Simulation summary

Formula & Symmetry & System & experiment & Method & Calculated electronic band gap [eV] \\
\hline
HfSnS₃Se & No. 44 & (110) facet, 15.6-Å-thick slab & - & HSE06 hybrid DFT & 1.43 \\
ReSeTe & No. 216 & (001) facet, 10.2-Å-thick slab & - & HSE06 hybrid DFT & 0.00 \\
IrAlO4 & Cmmm & (100) surface, 9.3 Å film & - & HSE06 hybrid DFT & 0.00 \\
Sc₅SnTe₅ & No. 12 & (010) facet, 8.7-Å-thick slab & - & HSE06 hybrid DFT & 0.00 \\
MnFeSi2 & P21 & - & - & HSE06 hybrid DFT & 0.00 \\
Rb₂PdF₃Cl & No. 38 & (110) facet, 5.3-Å-thick slab & - & HSE06 hybrid DFT & 3.64 \\
ZnSn3O4 & - & sheet & - & HSEsol & 1.48 \\
Sb₃AsSe₆ & No. 11 & - & - & HISS & 0.51 \\
PdCoIn₄ & No. 123 & - & - & HSE12s & 0.00 \\
Mo2CoNi2Si4 & P-3m1 & - & - & DFT-LDA & 0.00 \\
Na₃Li₂RuO₄ & No. 5 & - & - & HSE06 hybrid DFT & 3.06 \\
Sc₅BiSe₄ & No. 71 & (010) facet, 8.3-Å-thick slab & - & HSE06 hybrid DFT & 0.00 \\
Ni₂InGa₂ & No. 164 & - & - & mBEEF & 0.00 \\
L12 MnPd₃ & No. 221 & (111) facet, 4.4-Å-thick slab & - & HISS & 0.00 \\
RaBiSbO6 & C2 & - & - & DFT (PBEsol) & 1.68 \\
NiPo & P63/mmc & (10-10) surface, 14.4 Å film & - & HSE06 hybrid DFT & 0.00 \\
Cs₃CoH₆ & No. 225 & (110) facet, 6.2-Å-thick slab & - & HSE06 hybrid DFT & 2.55 \\
AgBC4P2N2 & Cmm2 & - & - & DD-r²SCANH & 5.83 \\
IST & No. 164 & (10-10) facet, 3.7-Å-thick slab & - & HSE06 hybrid DFT & 0.00 \\
CaOBr & No. 12 & - & - & HSE06+D3 & 4.84 \\
Ni8SnAs2 & P-1 & - & - & DFT-LDA & 0.00 \\
zinc tungstate & No. 14 & (001) facet, 10.3-Å-thick slab & - & HISS & 4.39 \\
germanium monosulfide & No. 156 & atomically thin sheet, number of layers: 5 & GeS (Pnma): band gap = 1.6 eV (nanostructure, 60 layers, absorption edge) & HSE06 hybrid DFT & 0.00 \\
ordered Sn₀.₂₅Ge₀.₇₅ & No. 25 & - & - & HSE12s & 0.00 \\